formula; symmetry; case; method; remark; result; observed
Nb2Co; I4/mcm, No. 140; +3% biaxial strain in the (110) plane; DFT-PBEsol; -; wavenumber of the lowest-lying optical phonon at the Brillouin zone centre (negative if imaginary) 126.5 1/cm; -
AuRh; P-6m2, No. 187; on the lattice of IrRh; DFT (r2SCAN); -; wavenumber of the lowest-lying optical phonon at the Brillouin zone centre (negative if imaginary) 111.7 1/cm; -
CsLuSSe; R3m, No. 160; -; DFT (r2SCAN); -; "wavenumber of the lowest-lying optical phonon at the Brillouin zone centre (negative if imaginary) 49.83 1/cm; average lattice thermal conductivity at 300 K 3.074 W/m-K; κph(300 K) perpendicular to the c axis 3.620 W/m-K; lattice contribution to the c-axis thermal conductivity at 300 K 1.981 W/m-K; lattice thermal conductivity (κxx + κyy + κzz)/3 at 300 K with one isotope per element 3.086 W/m-K"; -
CuNiGe3O8; Cm, No. 8; -; DFT (r2SCAN); -; wavenumber of the lowest-lying optical phonon at the Brillouin zone centre (negative if imaginary) 158.2 1/cm; -
Ga2Al2BAs5; R3m; +1.5% biaxial strain in the (10-10) plane; DFT-PBEsol; -; wavenumber of the lowest-lying optical phonon at the Brillouin zone centre (negative if imaginary) 44.21 1/cm; -
CoAg2SnTe4; I-42m, No. 121; -; SevenNet-l3i5 (machine-learned potential); not the ground state; wavenumber of the lowest-lying optical phonon at the Brillouin zone centre (negative if imaginary) 25.27 1/cm; -
Ca3AuN; Pm-3m, No. 221; +2.4% uniaxial strain along [001], other dimensions held; PET-MAD-S 1.6 (machine-learned potential); -; wavenumber of the lowest-lying optical phonon at the Brillouin zone centre (negative if imaginary) 58.51 1/cm; -
NbRuBi; F-43m, No. 216; -; DFT (r2SCAN); -; "wavenumber of the lowest-lying optical phonon at the Brillouin zone centre (negative if imaginary) 161.3 1/cm; ⟨ε∞⟩ 22.18; average lattice thermal conductivity at 300 K 14.89 W/m-K; lattice thermal conductivity (κxx + κyy + κzz)/3 at 300 K with one isotope per element 15.10 W/m-K; n_avg (long-wavelength limit, mean over directions) 4.709; optical birefringence (extraordinary minus ordinary) 0.000"; -
BaBeAsH; P3m1; -; MACE-MPA-0 (machine-learned potential); -; wavenumber of the lowest-lying optical phonon at the Brillouin zone centre (negative if imaginary) 118.7 1/cm; -
TiCo3B; Pm-3m, No. 221; -; DFT (r2SCAN); -; wavenumber of the lowest-lying optical phonon at the Brillouin zone centre (negative if imaginary) 137.4 1/cm; -
InNi2Si2; I4/mmm, No. 139; -; DFT-PBEsol; -; wavenumber of the lowest-lying optical phonon at the Brillouin zone centre (negative if imaginary) 85.97 1/cm; -
HfTaSe2Te2; P-3m1, No. 164; -; rVV10; -; wavenumber of the lowest-lying optical phonon at the Brillouin zone centre (negative if imaginary) 21.72 1/cm; -
Cu2ZnGeTe4; I-4, No. 82; -; DFT-PBEsol; -; "wavenumber of the lowest-lying optical phonon at the Brillouin zone centre (negative if imaginary) 53.06 1/cm; average lattice thermal conductivity at 300 K 10.44 W/m-K; κph(300 K) perpendicular to the c axis 10.71 W/m-K; lattice contribution to the c-axis thermal conductivity at 300 K 9.904 W/m-K; lattice thermal conductivity (κxx + κyy + κzz)/3 at 300 K with one isotope per element 10.72 W/m-K"; thermal conductivity 3.8 W/(m K) (295 K, less the electrons' part, lattice part)
C15 NbCo2; Fd-3m, No. 227; +2% biaxial strain in the (001) plane; hybrid DFT (HSE06); -; wavenumber of the lowest-lying optical phonon at the Brillouin zone centre (negative if imaginary) -95.93 1/cm; -
GaSF; R3m, No. 160; at 4 GPa; HSE06+D3; -; wavenumber of the lowest-lying optical phonon at the Brillouin zone centre (negative if imaginary) 114.6 1/cm; -
ordered AuGe0.5Si0.5S2; Fmm2, No. 42; -; PET-OMat-S (machine-learned potential); -; wavenumber of the lowest-lying optical phonon at the Brillouin zone centre (negative if imaginary) -30.04 1/cm; -